Q: What does PBEsol give for ordered Sn0.25Si0.75O2 (No. 160)?
A: The directionally averaged hole effective mass (harmonic mean) is 1.978 mₑ.

Q: What does PBE give for ordered Ba0.5Ca0.5TiO3 (No. 123) (P4/mmm order with 67% unlike pairs) (remark: doubtful: it includes the strain energy of another functional's geometry)?
A: The relative energy E_rel (reference: Fm-3m ordering) is -6.952 meV atom⁻¹.

Task: estimate the r2SCAN result for RhAl (P3m1).
Answer: electronic DOS in a window of about ±0.2 eV centered on the Fermi energy 0.642 states/eV per atom, average Fermi velocity 5.131 10⁵ m/s, G_Hill 68.87 GPa, aggregate Young's modulus Y (VRH) 180.6 GPa, second-order elastic constant C11 269.3 GPa and second-order elastic constant C12 98.33 GPa

Task: estimate the PBE result for CuPt-ordered Ga0.5Al0.5As (No. 160) (+3% uniaxial strain along [0001]) (remark: without LO-TO splitting).
Answer: highest-frequency Γ mode without LO–TO splitting 339 1/cm

Q: What does PBEsol give for ordered W0.5Mo0.5Ge0.5Si1.5 (No. 8) (+1% biaxial strain in the (001) plane)?
A: The V/N is 13.9 A^3/atom.

Task: estimate the vdW-DF-cx result for SnSb (No. 191).
Answer: electronic DOS in a window of about ±0.2 eV centered on the Fermi energy 0.516 states/eV per atom and average Fermi velocity 13.50 10⁵ m/s

Q: What does PBE+U give for Bi2VO5 (Cmc21)?
A: The net spin moment is 0.00 Bohr magnetons per atom.

Task: estimate the PBE+D3(BJ) result for ReSSe (R3m).
Answer: density 9.196 g/cc, average nearest-neighbor distance ⟨dNN⟩ 2.437 Å, lattice parameter along the a axis 3.132 Å, cell length c 18.96 Å and Re-site bond length averaged over the 6 nearest neighbours 2.474 Å

Task: estimate the PBEsol result for Mn3FeSi4 (R3).
Answer: E_form -0.59 eV atom⁻¹

Q: What does revPBE give for cubic Laves phase Au2Pb (+2% biaxial strain in the (001) plane) (remark: without LO-TO splitting)?
A: The highest-frequency Γ mode without LO–TO splitting is 157 1/cm.

Task: estimate the PBE result for La3NbO7 (Cmcm) (remark: doubtful).
Answer: effective mass of electrons 1.37 mₑ

Q: What does PBEsol give for CoAl2O4 spinel (remark: not the ground state)?
A: The V/N is 9.4 A^3/atom.

Q: What does PBEsol give for IrCo3GeSi3 (No. 146) (at 3 GPa)?
A: The lowest zone-center optical phonon frequency (negative if imaginary) is 144.9 1/cm.

Task: estimate the PBE+D3(BJ) result for ordered PtS0.25SeTe0.75 (No. 156) (+0.75% biaxial strain in the (0001) plane) (remark: doubtful: the average over energy may be far from the value at the Fermi level itself, and can even change the other way).
Answer: electronic DOS in a window of about ±0.4 eV centered on the Fermi energy 0.322 states/eV per atom

Q: What does PET-OMAD-S (machine-learned potential) give for defect chalcopyrite HgGa2Se4?
A: The V/N is 25.3 A^3/atom.

Task: estimate the LDA result for Al2SeS (P-6m2).
Answer: directionally averaged hole effective mass (harmonic mean) 0.474 mₑ

Q: What does PBEsol give for LaPb2TaO6 (No. 148)?
A: The effective mass of electrons is 0.45 mₑ.

Task: estimate the PBEsol result for Ag2In4Sn (I4mm) (+2.4% biaxial strain in the (100) plane, other dimensions held).
Answer: average nearest-neighbor distance ⟨dNN⟩ 3.043 Å, shortest center-to-vertex distance in the Ag coordination polyhedron 2.856 Å and largest Ag–ligand distance in the first coordination shell 3.602 Å

Q: What does LDA give for hexagonal FeGe (No. 191) (spins ferromagnetic)?
A: The net spin moment is 0.66 Bohr magnetons per atom.
In experiments on FeGe (cubic B20, P213), the saturation moment per atom is 0.5 μB.

Task: estimate the PET-OMat-S (machine-learned potential) result for Ga2AlAs3 (No. 156) (-2.25% biaxial strain in the (0001) plane).
Answer: V/N 22.9 A^3/atom

Task: estimate the rVV10 result for InGaSb2 (P3m1) (on the lattice of InAlSb2).
Answer: theoretical band-gap energy 0.00 eV
When unstrained Ga0.5In0.5Sb (alloy, F-43m) is measured, the band gap is 0.34 eV.

Task: estimate the PBEsol result for Sc2AlBiO6 (R3) (R3 order with 38% unlike pairs).
Answer: E_form -2.84 eV atom⁻¹

Q: What does PW91 give for Cs2IrCl3I3 (No. 160)?
A: The theoretical band-gap energy is 0.00 eV.

Task: estimate the PET-OMat-S (machine-learned potential) result for bcc Fe (No. 229) (+1.5% uniaxial strain along [110]).
Answer: energy difference ΔE with respect to the unstrained lattice 1.684 meV atom⁻¹ and uniaxial stress σ (positive in tension) 3.126 GPa

Task: estimate the PBE result for Dy3NiGaSe7 (No. 173).
Answer: V/N 23.4 A^3/atom

Task: estimate the HSE06@PBE result for Ta2O5 (No. 65) (-3% uniaxial strain along [100]).
Answer: theoretical minimum direct band gap 4.647 eV
When unstrained Ta2O5 (Amm2) is measured, the band gap is 4.0 eV (powder, diffuse reflectance).

Q: What does PBE give for MnNi2Ge2 (No. 63) (+5.4% shear strain between [010] and [100])?
A: The average nearest-neighbor distance ⟨dNN⟩ is 2.395 Å, the shortest center-to-vertex distance in the Ni coordination polyhedron is 2.340 Å and the largest Ni–ligand distance in the first coordination shell is 2.769 Å.

Q: What does PBE+D3(BJ) give for HfMoSe4 (No. 164) (+0.75% biaxial strain in the (0001) plane)?
A: The strain perpendicular to the (0001) plane is -0.306 %.

Q: What does r2SCAN give for NiSi3P4 (I-42m) (at 4 GPa) (remark: without LO-TO splitting)?
A: The highest-frequency Γ mode without LO–TO splitting is 527 1/cm.

Task: estimate the LDA result for RhCu3Al8 (No. 5) (+2.4% biaxial strain in the (001) plane).
Answer: lattice parameter along the a axis 7.781 Å, b lattice parameter 6.116 Å, cell length c 7.519 Å, density 4.838 g/cc, average nearest-neighbor distance ⟨dNN⟩ 2.474 Å and shortest center-to-vertex distance in the Al coordination polyhedron 2.494 Å

Q: What does PBEsol give for La2CoHfO6 (P4/mmm)?
A: The density is 8.197 g/cc, the average nearest-neighbor distance ⟨dNN⟩ is 2.080 Å, the lattice parameter along the a axis is 3.975 Å, the cell length c is 7.837 Å and the Hf-site bond length averaged over the 6 nearest neighbours is 2.003 Å.

Q: What does HSE06@PBE give for K2S3 (No. 36) (+3% biaxial strain in the (001) plane, other dimensions held)?
A: The theoretical band-gap energy is 2.32 eV.